Calculated properties

Experiment gives ZnTe (F-43m) a volume of 28.08 Å³/atom (diffraction). Calculations on ZnTe [P6₃mc, hexagonal] with SevenNet-l3i5+D3(BJ) (machine-learned potential) yield a volume of 28.3 Å³ per atom.